First-principles data

Calculations on CaPb5(131) [Cmmm] with r²SCAN yield a work function of 3.54 eV.
With r²SCAN+rVV10, we obtain for BiNb3SbTe5(110) [Fmm2] a work function of 4.72 eV.
Calculations on Hf3S6Sc(001) [C2/m] with r²SCAN+rVV10 yield a work function of 2.76 eV.
With r²SCAN, we obtain for B2 AlNi(221) (no spin) a work function of 4.61 eV. As measured, AlNi (CsCl structure (B2), Pm-3m) has a work function of 4.81 eV ((110) face, photoemission low-energy cutoff).
Calculations on the (001) surface of Sc3TcC4 [Immm] with r²SCAN yield a work function of 2.50 eV.
Calculations on N3NbTa(0001) [R-3] with r²SCAN yield a work function of 3.31 eV.
With r²SCAN, we obtain for the (112) surface of tetragonal Mo5Si3 [I4/mcm] a work function of 4.20 eV.
Calculations on BaPSbZn(112) [P4/nmm] with r²SCAN+rVV10 yield a work function of 3.02 eV.
Calculations on CrCs2Te2(010) [Ibam] with r²SCAN yield a work function of 2.27 eV.
Calculations on O2PbU2(101) [I4/mmm] with r²SCAN yield a work function of 3.59 eV.
With r²SCAN+rVV10, we obtain for Cu3SbSn2(10-10) [P63/mmc] a work function of 4.56 eV.
Calculations on BaPt3(10-14) [R-3m] with r²SCAN yield a work function of 3.90 eV.